{"formula": "HfSn3S8", "sg": "R-3m", "case": "neutral Sn vacancy, 24-atom cell, from the pure elements", "xc": "PET-OMAD-S (machine-learned potential)", "ΔEf [eV]": 2.65}
{"formula": "Ca3AsPO8", "sg": "R3m", "xc": "HSE06@PBE", "calculated bandgap energy [eV]": 6.43}
{"formula": "tetragonal ordered Hf0.5Zr0.5O2", "sg": "No. 115", "case": "neutral hafnium-on-zirconium antisite defect, 24-atom cell, from the pure elements", "xc": "PET-OMat-S (machine-learned potential)", "ΔEf [eV]": -0.27}
{"formula": "tetragonal La6In2CO", "sg": "No. 123", "case": "barium replacing lanthanum (next to 2 C), 3.33% Ba", "xc": "PBE", "N(E) within ~0.4 eV of EF [states/eV per atom]": 0.684}
{"formula": "monoclinic CoNi3Ge2Si2", "sg": "No. 6", "xc": "r2SCAN+rVV10", "N(E) within ~0.4 eV of EF [states/eV per atom]": 0.290}
{"formula": "ZrSn2S6", "case": "2D sheet", "xc": "PBE", "CBM depth below vacuum [eV]": 5.66}
{"formula": "Cu3Au-type PtNi3", "case": "(111) face, 6.3 Å film", "xc": "EAM (force field)", "surface energy [J/m^2]": 2.24}
{"formula": "rhombohedral GeSb2S2Te2", "sg": "No. 160", "case": "neutral antimony vacancy (next to 6 Te), 28-atom cell, from the pure elements", "xc": "rVV10", "ΔEf [eV]": 1.21}
{"formula": "orthorhombic CoPtNi", "sg": "No. 44", "xc": "EAM (force field)", "Hill-averaged shear modulus GH [GPa]": 56.78, "VRH Young's modulus [GPa]": 155.9, "Poisson's ratio νH in the Hill approximation": 0.373, "longitudinal sound velocity vl (polycrystalline) [km s⁻¹]": 4.409, "transverse elastic wave velocity in the polycrystal [km s⁻¹]": 1.984, "Debye temperature from elastic wave velocities [K]": 291.0}
{"formula": "NaLiCr2F8", "sg": "Immm", "case": "Pb substituting for Cr, 1 in 6", "xc": "PBEsol", "unit-cell parameter a [Å]": 6.274, "lattice constant b [Å]": 6.690, "cell length c [Å]": 7.196, "avg. dopant–NN distance (6 neighbors) [Å]": 2.366, "relative change in mean atomic volume [%]": 6.350}
{"formula": "monoclinic Ga3Te2Se", "sg": "No. 12", "case": "2D sheet, 1 layer", "xc": "LDA", "VBM depth below vacuum [eV]": 5.26}
{"formula": "2H-TaS2", "sg": "P63/mmc", "case": "sheet, 2 layers", "xc": "r2SCAN", "N(E) within ~0.2 eV of EF [states/eV per atom]": 0.726}
{"formula": "rhombohedral Bi2Te3 (bismuth telluride)", "sg": "No. 166", "case": "2D sheet, 1 layer", "xc": "PBE+D3(BJ)", "CBM depth below vacuum [eV]": 4.29, "lab value": "Bi2Te3 (R-3m): electron affinity 5.2 eV"}
{"formula": "cubic KSrNbPO6", "sg": "No. 216", "case": "neutral strontium vacancy, 40-atom cell", "xc": "PBEsol", "N(E) within ~0.4 eV of EF [states/eV per atom]": 0.290}
{"formula": "trigonal SnSi2Ge3", "sg": "No. 156", "xc": "LDA", "N(E) within ~0.4 eV of EF [states/eV per atom]": 0.095}
{"formula": "monoclinic Se2S", "sg": "No. 5", "xc": "revPBE+D3(BJ)", "electron effective mass [m_0]": 0.17}
{"formula": "rhombohedral Al2NP", "sg": "No. 160", "case": "(11-20) face, 8.6 Å film", "xc": "PBEsol", "VBM depth below vacuum [eV]": 4.99}
{"formula": "orthorhombic ordered CrP0.5As0.5", "sg": "No. 31", "case": "(100) face, 6.2 Å film", "xc": "PBEsol", "remark": "doubtful", "N(E) within ~0.2 eV of EF [states/eV per atom]": 1.120}
{"formula": "ZrTiSi4", "sg": "Amm2", "case": "neutral Zr interstitial, 30-atom cell, from the pure elements", "xc": "PBEsol", "ΔEf [eV]": 5.21}
{"formula": "rhombohedral Sr3LaSi8", "sg": "No. 155", "xc": "PBE", "remark": "doubtful", "N(E) within ~0.4 eV of EF [states/eV per atom]": 0.358}
{"formula": "Th2S3-type titanium(III) oxide", "sg": "No. 62", "case": "(100) face, 7.9 Å film", "xc": "PBEsol", "calculated bandgap energy [eV]": 0.00, "lab value": "bulk Ti2O3 (corundum, R-3c): band gap 0.2 eV (optical conductivity)"}
{"formula": "tetragonal ordered Mg0.8Cd0.2S", "sg": "No. 119", "xc": "PBEsol", "ΔHf [eV/atom]": -1.25}
{"formula": "wurtzite AlP", "sg": "P63mc", "case": "Sn substituting for Al, 12.5% Sn", "xc": "mBJ", "calculated widest gap in the density of states around EF [eV]": 1.711, "calculated gap between the highest occupied and lowest unoccupied levels [eV]": 0.000, "lab value": "undoped AlP (zincblende, F-43m): band gap 2.43 eV (300 K, indirect)"}
{"formula": "Li2O", "sg": "Fm-3m", "xc": "HSE06@PBE", "calculated bandgap energy [eV]": 6.61, "lab value": "band gap 8.0 eV"}
{"formula": "3C-silicon carbide", "case": "aluminum replacing silicon, 1 in 27", "xc": "TPSS", "remark": "doubtful: the moment doesn't fit the electron count, so bands are partly filled on this k-mesh", "total magnetic moment per cell [μ_B]": 0.778, "highest spin moment of any atom [μ_B]": 0.040}
{"formula": "monoclinic Fe4Ni", "sg": "No. 12", "case": "(100) face, 17.2 Å film", "xc": "revPBE", "vacuum work function [eV]": 3.62}
{"formula": "monoclinic WMoS2Se2", "sg": "No. 8", "case": "2D sheet, 2 layers", "xc": "LDA", "remark": "doubtful", "CBM depth below vacuum [eV]": 3.94}
{"formula": "orthorhombic Na6Cl5I", "sg": "No. 65", "case": "neutral lithium interstitial defect, 24-atom cell, from the pure elements", "xc": "PBEsol", "ΔEf [eV]": 1.74}
{"formula": "InGaAl2N4", "sg": "P-42m", "case": "neutral In-on-Al antisite, 32-atom cell", "xc": "PBEsol", "remark": "doubtful", "calculated gap between the highest occupied and lowest unoccupied levels [eV]": 1.660}
{"formula": "InGaAs2", "sg": "P3m1", "case": "(11-20) surface, 4.2 Å film", "xc": "PBE", "calculated bandgap energy [eV]": 1.75, "lab value": "bulk Ga0.5In0.5As (alloy, F-43m): band gap 0.81 eV"}
{"formula": "monoclinic In3GaTe2Se2", "sg": "No. 5", "case": "(100) face, 12.2 Å film", "xc": "r2SCAN", "remark": "doubtful: the cells may differ in a second way, such as a distortion that only some of them made, so their differences needn't come from the stated change", "VBM depth below vacuum [eV]": 5.19}
{"formula": "LiRhAl2", "sg": "Fm-3m", "xc": "PBE", "N(E) within ~0.4 eV of EF [states/eV per atom]": 0.375}